Task: estimate the r2SCAN+rVV10 result for the (010) facet of PtAg2 (space group Immm).
Answer: work function φ 4.42 eV

Task: estimate the r2SCAN+U result for FeGaO3 (space group P21/m).
Answer: formation energy from the elements -1.91 eV/atom

Task: estimate the r2SCAN meta-GGA result for HfGe2 (space group P4/nmm).
Answer: B0 119 GPa

Q: What does r2SCAN+rVV10 give for (NS2)(AsF6) (space group C2/m)?
A: The magnetic moment is 0.00 μB/atom.

Q: What does r2SCAN meta-GGA give for Tl3PbAl7O13 (space group R3c)?
A: The magnetic moment is 0.00 μB/atom.

Q: What does r2SCAN meta-GGA give for the (0001) facet of Ti3Ga2N2 (space group R-3m)?
A: The work function φ is 4.28 eV.

Q: What does r2SCAN meta-GGA give for C54 RuAl2?
A: The mean atomic volume is 13.7 A^3/atom.

Task: estimate the r2SCAN meta-GGA result for Tm6MgSb2 (space group P-62m) (remark: 4f moments left out; the magnetic order is undecided).
Answer: magnetic moment 0.01 μB/atom

Q: What does r2SCAN meta-GGA give for ZnIr2S4 (space group Fd-3m) (elements: metals)?
A: The lowest formation energy of an AB + BA antisite defect pair is 2.11 eV.

Q: What does r2SCAN meta-GGA give for CuAu (space group Cmmm)?
A: The magnetic moment is 0.00 μB/atom.

Task: estimate the r2SCAN meta-GGA result for BaAc2O4 (space group Cmcm).
Answer: formation energy from the elements -3.31 eV/atom

Task: estimate the r2SCAN meta-GGA result for Ti5N6 (space group C2/m).
Answer: crystal density 4.83 g/cm3, energy relative to the most stable decomposition products 47 meV atom⁻¹, E_coh 6.50 eV/atom and DOS at the Fermi level 0.23 per eV per atom

Q: What does r2SCAN+rVV10 give for CsPdGa4Ge2 (space group P4/mmm)?
A: The formation energy from the elements is -0.20 eV/atom.

Task: estimate the r2SCAN+U result for Ti23RuO48 (space group Cm) (element: O).
Answer: O vacancy formation energy E_vac at the surface 4.36 eV

Q: What does HSE06 hybrid DFT give for PbZn(BO3)2 (space group R-3)?
A: The computed lowest direct bandgap is 3.52 eV and the computed energy gap including spin-orbit interaction is 3.03 eV.

Task: estimate the PET-OMat, by classical dynamics result for Sr6Cr2Ge3WO18 (space group P-3m1) (element: O, temperature: 1200, vacancies: 2).
Answer: log10 of the O tracer diffusion coefficient (or its upper bound) at 1200 K with 2% O vacancies, from MD with a universal interatomic potential -5.98 cm²/s, base-10 logarithm of the oxygen ion conductivity (or its upper limit) at 1200 K with 2% vacancies on the oxygen sublattice from molecular dynamics using a universal machine-learning potential -0.10 S/cm and Arrhenius barrier E_act for O diffusion at a vacancy fraction of 2% on O sites, by MD with a universal ML force field 0.31 eV

Q: What does r2SCAN meta-GGA give for ScAlGeO5 (space group Pbam)?
A: The magnetic moment is 0.00 μB/atom.

Task: estimate the r2SCAN meta-GGA result for SrMg2Cl6 (space group P-31m).
Answer: shear modulus 16 GPa and modulus of elasticity 42 GPa

Task: estimate the r2SCAN meta-GGA result for Ca3PI3 (space group I4132).
Answer: mean atomic volume 33.9 A^3/atom
In the lab, it shows a volume of 33.35 Å³/atom (diffraction).

Q: What does HSE06 hybrid DFT give for Cs2LiScAs2 (space group P-4m2)?
A: The computed VBM–CBM gap is 2.06 eV.

Q: What does rev-vdW-DF2 give for AlNbSe2I5 (space group C2/m)?
A: The crystal density is 4.82 g/cm3 and the energy relative to the most stable decomposition products is 15 meV atom⁻¹.

Task: estimate the r2SCAN+rVV10 result for interstitial H in BeAl2SnAs4 (space group I-4).
Answer: ΔV_rel(H_i) 12.5 Å3 and change in total cell magnetisation on addition of one hydrogen atom 0.00 μ_B

Task: estimate the r2SCAN meta-GGA result for Nb3C2 (space group Fddd).
Answer: magnetic moment 0.00 μB/atom

Task: estimate the GGA-PBEsol result for the (100) surface of Li2CuAl (space group Pmmm).
Answer: work function φ 2.66 eV